Computed values

According to r²SCAN, Ta3Zr2Fe2 (C2/m) (+1.2% biaxial strain in the (001) plane) has a lattice parameter a of 10.68 Å, a unit-cell parameter b of 3.169 Å, a c of 7.757 Å, a ρ of 11.32 g/cm^3, a mean nearest-neighbor separation of 2.499 Å and a minimum distance from Zr to its nearest neighbors of 2.668 Å.
According to r²SCAN, trigonal In4Al2P3As3 (P3m1, trigonal) has a formation enthalpy of -0.46 eV atom⁻¹.
At the vdW-DF-cx level, orthorhombic HfZrO2Se2 (Pmm2, orthorhombic) (at 2.5 GPa) shows a volume per atom of 19.3 Å3/atom.
According to LDA, La2MnIr3P4 (P-4m2) has a mean density of states in a window of roughly ±0.2 eV centred on EF of 0.469 states/eV per atom.
According to MS1, rhombohedral SrIn intermetallic (R-3m, rhombohedral) (started as CuPt type) has a volume per atom of 36.9 Å3/atom.
At the LDA level, L12 Ni3Fe (+4.5% biaxial strain in the (111) plane) shows a net magnetic moment μ of 1.19 μ_B/atom. Experimentally, unstrained Ni3Fe (Pm-3m) has a saturation moment per atom of 1.183 μB (magnetic induction).
At the GGA-PBEsol level, cubic W6IrRh intermetallic (Pm-3, cubic) shows a formation enthalpy of 0.01 eV atom⁻¹.
At the HSE06 level, hexagonal LiO (P63/mmc) (-4.5% biaxial strain in the (10-10) plane, other dimensions held) shows a calculated bandgap of 4.88 eV. Experiment gives unstrained LiO (P63/mmc) an optical gap of 3.0 eV (powder, 295 K, UV/Vis diffuse reflectance).
At the r²SCAN level, C4H10Cl2N10Zn (C2/c) (at 12 GPa) shows a calculated Eg^dir of 4.617 eV.
At the PET-MAD-S 1.6+D3(BJ) (machine-learned potential) level, Sn3ZrS4Se4 (P2/m) shows a modulus of rigidity (Hill average) of 19.80 GPa, a VRH Young's modulus of 50.01 GPa and a Poisson's ratio (Hill) of 0.263.
According to BEEF-vdW, MnFeCo3Ni3 (Cccm) (+2% biaxial strain in the (001) plane) has a net magnetic moment μ of 1.58 μ_B/atom.
At the PET-OMat-S (machine-learned potential) level, trigonal V3FeAl2C2 (vanadium iron aluminum carbide) (P3m1, trigonal) shows a volume per atom of 11.7 Å3/atom.
At the r²SCAN level, Gd3Co2Zn (P4/mmm) (on the lattice of Lu3Co2Zn) shows a speed of sound (shear waves, polycrystal) of 2.130 km s⁻¹ and an elastic-constant Debye temperature TD of 267.1 K.
At the LDA level, rhombohedral CoPd3 intermetallic (R-3m, rhombohedral) (at 15 GPa) (remark: doubtful: differences from other cells or methods may come from unequal k-meshes, smearings or other settings) shows a magnetocrystalline anisotropy per atom (positive favours an easy axis over an easy plane) of 0.142 meV atom⁻¹ and a magnetocrystalline anisotropy constant K (K > 0 for an easy axis) of 1.814 MJ/m³. In experiments on Co0.25Pd0.75 (alloy, Fm-3m), the magnetic anisotropy constant is 0.07 MJ/m³ (perpendicular film anisotropy Ku = MsHk/2, 50 nm sputtered film on MgO seed, nominal composition, approximate).
According to PET-OMat-S (machine-learned potential), monoclinic Hf8Pd4As3P (Cm, monoclinic) has an incompressibility of 139 GPa.
According to vdW-DF-cx, tetragonal KScRu2O6 (potassium scandium ruthenium oxide) (P4/mmm, tetragonal) has a mean density of states in a window of roughly ±0.2 eV centred on EF of 0.611 states/eV per atom.
According to GGA-PBEsol, Ta2O5 (I4/mmm) has an average electron effective mass of 0.51 mₑ.
At the B1WC level, orthorhombic lead(II) oxide (Amm2, orthorhombic) shows a calculated Eg^dir of 2.701 eV. Experiment gives PbO (P4/nmm) a smallest direct gap of 2.84 eV (300 K, optical absorption).
According to GGA-PBEsol, tetragonal Y2Co5Sb2 (yttrium cobalt antimonide) (P4/mmm, tetragonal) has a ρ of 7.952 g/cm^3, a mean nearest-neighbor separation of 2.580 Å, a lattice parameter a of 4.262 Å, a c of 8.231 Å and an average Sb-site bond length (4 nearest neighbors) of 2.447 Å.
At the r²SCAN level, hexagonal Zr2RuSi3 (zirconium ruthenium silicide) (P63/mmc, hexagonal) shows a formation enthalpy of -0.79 eV atom⁻¹.
According to revTPSS, cubic FeMn intermetallic (Pm-3m, cubic) (remark: doubtful: it includes the strain energy of another functional's geometry) has a formation enthalpy of 0.16 eV atom⁻¹.
At the r²SCAN+D3(BJ) level, 2H-WS2 (P63/mmc) (+3.6% shear strain between [11-20] and [1-100]) shows a directionally averaged hole effective mass (harmonic mean) of 0.642 mₑ, an energy relative to the unstrained structure of 7.207 meV atom⁻¹ and a shearing stress of 3.564 GPa. Experiment gives WS2 (single layer, P63/mmc) a hole mass of 0.4 m_e (monolayer, film, 110 K, ARPES).
At the GGA-PBEsol level, monoclinic CdHgZn2Te4 (cadmium mercury zinc telluride) (Pm, monoclinic) (+2.4% biaxial strain in the (001) plane, other dimensions held) (remark: doubtful: two programs disagree under PBEsol) shows an energy relative to the unstrained structure of 10.62 meV atom⁻¹.
At the rMS-RPBEl level, hexagonal InAl2C (indium aluminum carbide) (P63/mmc, hexagonal) shows a mean density of states in a window of roughly ±0.2 eV centred on EF of 0.130 states/eV per atom.
According to r²SCAN, monoclinic RuAlO4 (ruthenium aluminum oxide) (P21/c, monoclinic) has a mean density of states in a window of roughly ±0.4 eV centred on EF of 0.264 states/eV per atom, a spin polarisation in the vicinity of the Fermi level of 25.82 % and a maximum site-projected spin moment of 1.888 μ_B.
According to OFR2, hexagonal RhAl3 intermetallic (P63/mmc, hexagonal) has a volume per atom of 15.1 Å3/atom.
According to MS2, tetragonal Hf4WN4 (hafnium tungsten nitride) (I4/m, tetragonal) (remark: doubtful: it includes the strain energy of another functional's geometry) has a formation enthalpy of -1.47 eV atom⁻¹.
At the GGA-PBEsol level, trigonal Ni2TeSe6 (P-31m, trigonal) shows an incompressibility of 72 GPa.
According to LDA, trigonal CdSb4Te7 (P-3m1, trigonal) (remark: doubtful: it includes the strain energy of another functional's geometry) has a formation enthalpy of -0.12 eV atom⁻¹.
According to r²SCAN50, BaCaMo2O8 (I-4) has a calculated bandgap of 8.38 eV.
According to MACE-MPA-0 (machine-learned potential), MgSc3C (Cmmm) has a modulus of rigidity (Hill average) of 43.31 GPa, a VRH Young's modulus of 108.4 GPa, a Poisson's ratio (Hill) of 0.252, an aggregate compressional wave velocity VP of 6.703 km s⁻¹, a speed of sound (shear waves, polycrystal) of 3.860 km s⁻¹ and an elastic-constant Debye temperature TD of 473.6 K.
According to PET-OMat-S (machine-learned potential), tetragonal HfZrCN (P4mm, tetragonal) has a volume per atom of 12.4 Å3/atom.